Computed values

With PET-OMAD-S (machine-learned potential), we obtain for YPd2Si2 (I4/mmm) a V/N of 16.6 Å^3/atom.
Calculations on cubic YAlF6 (Fm-3m) (+1.5% biaxial strain in the (001) plane) with HISS yield a V/N of 16.1 Å^3/atom.
With PET-OMAD-S (machine-learned potential), we obtain for trigonal Ta3NbHf2C6 (P3m1) a V/N of 11.3 Å^3/atom.
With SevenNet-0 (machine-learned potential), we obtain for trigonal NaLaHgBr6 (P312) (at 1 GPa) a V/N of 33.3 Å^3/atom.
With PBEsol, we obtain for tetragonal LuSi2NbO8 (I-4m2) a V/N of 10.8 Å^3/atom.
With SG4, we obtain for tetragonal CdIn2GeAs4 (I-42m) a V/N of 26.5 Å^3/atom.
Calculations on KNaYScTe4 (P2/m) with PBEsol yield a V/N of 31.5 Å^3/atom.
Calculations on cubic Ti3SnH (Pm-3m) with optB88-vdW yield a V/N of 14.6 Å^3/atom.
Calculations on tetragonal MgZnGeS4 (I-4) with PBEsol yield a V/N of 21.2 Å^3/atom.
Calculations on tetragonal Ba2Al4Si3Ge (P-4m2) with HISS+SOC yield a V/N of 21.9 Å^3/atom.
With r²SCAN+D3(BJ)-ATM, we obtain for trigonal In6NP2As3 (P3m1) (+1% biaxial strain in the (0001) plane) a V/N of 25.4 Å^3/atom.
With HSE06, we obtain for hexagonal Na3Sr3AsSb2 (P-62m) a V/N of 30.4 Å^3/atom.
Experimentally, CaZrSi2O7 (C2) has a volume of 12.38 Å³/atom (diffraction). Calculations on gittinsite (CaZrSi2O7) with r2SCAN yield a V/N of 12.4 Å^3/atom.
With HISS+SOC, we obtain for monoclinic Pb2Zn3CdO6 (C2) a V/N of 13.1 Å^3/atom.
Calculations on monoclinic Ta2Ru2PtCo3 (C2/m) with OFR2 yield a V/N of 13.3 Å^3/atom.
When BiVO4 (I41/amd) is measured, the volume is 14.63 Å³/atom (diffraction). Calculations on tetragonal zircon BiVO4 (I4_1/amd) with PBE0 yield a V/N of 14.3 Å^3/atom.
With r²SCAN+rVV10, we obtain for orthorhombic ScAgGa (Cmcm) a V/N of 18.2 Å^3/atom.
With HSE06, we obtain for HfAl2 (Cmmm) a V/N of 17.6 Å^3/atom.
With HSE06, we obtain for orthorhombic Ta2NbSi (Ama2) a V/N of 16.6 Å^3/atom.
With LDA, we obtain for orthorhombic Ti3NiPd2Ge3 (Amm2) a V/N of 14.4 Å^3/atom.
With HSE06, we obtain for monoclinic ordered Sr0.75Ca0.25O2 (P2) a V/N of 14.5 Å^3/atom.
With r2SCAN, we obtain for rhombohedral Sr2LiO2Br (R-3m) a V/N of 22.0 Å^3/atom.
Calculations on orthorhombic La2RhGa (Amm2) with OFR2 yield a V/N of 24.7 Å^3/atom.
Calculations on rhombohedral ordered Cd0.5Mg0.5S (R3m) with MACE-MPA-0 (machine-learned potential) yield a V/N of 24.7 Å^3/atom.
With r2SCAN, we obtain for orthorhombic Cs2Ni2CoS4 (Fmmm) a V/N of 24.6 Å^3/atom.
When unstrained MoP (P-6m2) is measured, the volume is 14.35 Å³/atom (diffraction). With HSE06, we obtain for hexagonal MoP (P-6m2) (-1% biaxial strain in the (11-20) plane) a V/N of 13.9 Å^3/atom.
As measured, TiF2 (Fm-3m) has a volume of 11.42 Å³/atom (diffraction). With LDA, we obtain for rhombohedral TiF2 (R3m) a V/N of 10.7 Å^3/atom.
Calculations on tetragonal SrFeIrP2 (I-4m2) with HSE06 yield a V/N of 17.4 Å^3/atom.
With HSE06+D3, we obtain for BiSeBr (P63mc) (+1.5% biaxial strain in the (0001) plane) a V/N of 32.9 Å^3/atom.
Calculations on tetragonal NaMnSb (P4/nmm) (-1.5% uniaxial strain along [100]) with HSE06 yield a V/N of 27.0 Å^3/atom.
Calculations on rhombohedral Zn3InAlS6 (R3m) with rVV10 yield a V/N of 21.1 Å^3/atom.
Calculations on monoclinic Hf2Pt2ZnHg (C2/m) (-0.8% biaxial strain in the (001) plane) with HSE06 yield a V/N of 17.8 Å^3/atom.